compound & symmetry & system & functional & remark & result & measured \\
\hline
Mn$_2$NiMg$_3$ & P4/mmm, #123 & on the lattice of Mn2NiAl3 & PBEsol+SOC & - & magnetization M 0.9 μ_B/atom & - \\
Cu$_2$HgSiSeS$_2$Te & Cm, #8 & +1% uniaxial strain along [001] & HSE06 & - & atomic volume 23 Å³ per atom & - \\
Nb6Ni7 & R-3m & - & r²SCAN+rVV10 & - & enthalpy of formation -0.2 eV/atom & - \\
TiMnCoGa & F-43m & -2.4% biaxial strain in the (001) plane & AM05 & - & density of states within about 0.2 eV of the Fermi energy 1.046 states/eV per atom; average v$_F$ 1.351 10⁵ m/s; degree of spin polarisation around E$_F$ -85.55 %; highest spin magnetic moment among all atomic sites 0.833 Bohr magnetons & - \\
AlGa$_4$NP$_4$ & P1, #1 & - & HSE06 & - & longest P–neighbour distance in the first coordination sphere 2.376 Å & - \\
MoPd$_8$ & I4/mmm, #139 & - & GFN1-xTB (tight binding) & - & wavenumber of the lowest-lying optical phonon at the Brillouin zone centre (negative if imaginary) 36.63 cm⁻¹ & - \\
B2 RhIn & - & +1% biaxial strain in the (110) plane & SevenNet-0 (machine-learned potential) & - & elastic strain energy 2.045 meV/atom; mean in-plane stress σ$_∥$ (positive = tensile) 1.862 GPa & - \\
Sr4In3Al & Pmm2 & +3.6% shear strain between [100] and [001] & r2SCAN & - & mean nearest-neighbor separation 3.227 Å; min. Al–1NN distance 2.966 Å; longest Al–neighbour distance in the first coordination sphere 2.966 Å & - \\
copper disulfide & R$\bar{3}$m, #166 & - & r²SCAN+D3(BJ) & - & atomic volume 16 Å³ per atom & CuS2 (P21): volume 15.50 Å³/atom (293 K, diffraction) \\
CdS & P3m1 & - & PBEsol & doubtful & average high-frequency dielectric constant 6.481; isotropically averaged refractive index n(λ → ∞) 2.546 & CdS (P63mc): electronic permittivity 5.27 (298 K), refractive index 2.44 \\
Ir5Sn2 & P4/mmm & - & MACE-MPA-0 (machine-learned potential) & without LO-TO splitting & highest phonon wavenumber at q = 0 (without LO–TO splitting) 185 cm⁻¹ & - \\
Sc$_5$Bi$_4$Te & I4/mmm, #139 & - & r2SCAN & - & ρ 7.345 g/cc; mean nearest-neighbor separation 2.985 Å; cell parameter a 4.237 Å; cell parameter along the c axis 29.93 Å; average Te-site bond length (6 nearest neighbors) 2.995 Å & - \\
Os$_2$Rh$_5$Cu & I4/mmm, #139 & - & PET-OMat-S (machine-learned potential) & - & bulk modulus B$_0$ 253 GPa & - \\
Ti$_{10}$ON & P$\bar{1}$, #2 & -1% uniaxial strain along [001] & r2SCAN & - & atomic volume 15 Å³ per atom & - \\
Nb$_5$C$_4$N & R$\bar{3}$m, #166 & - & r2SCAN & - & cell parameter a 3.159 Å; cell parameter along the c axis 38.75 Å; ρ 7.832 g/cc; mean nearest-neighbor separation 2.221 Å & - \\
U$_2$AsN$_2$ & P$\bar{3}$m1, #164 & - & PBEsol & - & magnetization M 0.5 μ_B/atom & - \\
CaYPd$_4$Si$_2$P$_2$ & P4mm, #99 & +3% uniaxial strain along [110] & SG4 & doubtful & extinction coefficient at 589 nm 2.614 & - \\
ordered Cs$_{0.5}$Li$_{0.5}$Sn$_2$Cl$_5$ & I422, #97 & - & rev-vdW-DF2 & - & orientationally averaged effective hole mass (harmonic average) 1.573 mₑ & - \\
ordered CuSn$_{0.5}$Si$_{0.5}$P$_2$ & I$\bar{4}$, #82 & - & PET-OMat-S (machine-learned potential) & - & polycrystalline shear modulus in the Voigt-Reuss-Hill approximation 22.44 GPa; VRH Young's modulus 61.56 GPa; C11 94.41 GPa; C12 76.18 GPa; C13 67.97 GPa; C33 106.5 GPa & - \\
zinc sulfide & P6$_3$mc, #186 & +2.25% uniaxial strain along [1-100] & PET-MAD-S 1.6 (machine-learned potential) & - & elastic strain energy 2.832 meV/atom; longitudinal stress in uniaxial tension (+) or compression (−) 2.110 GPa & - \\
PdO$_2$F & C222$_1$, #20 & - & PBEsol+DMFT & - & theoretical electronic band gap 0.0 eV & - \\
Ta$_4$RuCo$_7$ & P2/m, #10 & - & r2SCAN & - & density of states within about 0.4 eV of the Fermi energy 1.019 states/eV per atom; degree of spin polarisation around E$_F$ -5.14 %; highest spin magnetic moment among all atomic sites 1.514 Bohr magnetons & - \\
ordered Cd$_{0.5}$Zn$_{0.5}$S & P4/mmm, #123 & - & PBEsol & - & C13 62.82 GPa; C33 145.5 GPa; C44 40.77 GPa; VRH Poisson's ratio 0.303; isotropic aggregate V$_P$ 5.095 km/s; S-wave velocity of the polycrystalline material 2.707 km/s & - \\
Mg4SSe2Te & Aem2 & - & r2SCAN & - & atomic volume 27 Å³ per atom & - \\